Task: estimate the r2SCAN result for KSrHfTaN4 in P2/m.
Answer: V/N 14.1 Å³/atom

Q: What does r2SCAN+rVV10 give for Ba2Mg(BO3)2 in R-3m?
A: The V/N is 12.3 Å³/atom.
As measured, Ba2Mg(BO3)2 (R-3m) has a volume of 12.38 Å³/atom (diffraction).

Task: estimate the r2SCAN result for Ac2C3 in I-43d.
Answer: V/N 19.4 Å³/atom

Task: estimate the r2SCAN+rVV10 result for diarsenic trisulfide (As2S3) in Pmn21.
Answer: V/N 26.3 Å³/atom
Experimentally, As2S3 (P21/c) has a volume of 23.38 Å³/atom (diffraction).

Q: What does r2SCAN give for η-carbide Nb3Cr3C?
A: The V/N is 13.6 Å³/atom.

Task: estimate the r2SCAN result for Ta4SbSe in Cmmm.
Answer: V/N 22.5 Å³/atom

Q: What does r2SCAN give for HfPt5Ga2 in I4/mmm?
A: The V/N is 15.4 Å³/atom.

Q: What does r2SCAN give for Sc3HfN4 in Pm-3m?
A: The V/N is 11.4 Å³/atom.

Task: estimate the r2SCAN result for AlRuO3 in R32.
Answer: V/N 9.5 Å³/atom

Q: What does r2SCAN give for ordered In0.5Al0.5S in C2/c?
A: The V/N is 25.4 Å³/atom.

Task: estimate the r2SCAN result for HfTi2Sn3B2O9N2 in P312.
Answer: V/N 16.0 Å³/atom

Q: What does r2SCAN give for Zr3O in P6322?
A: The V/N is 18.0 Å³/atom.
Experiment gives Zr3O (R-3c) a volume of 17.83 Å³/atom (diffraction).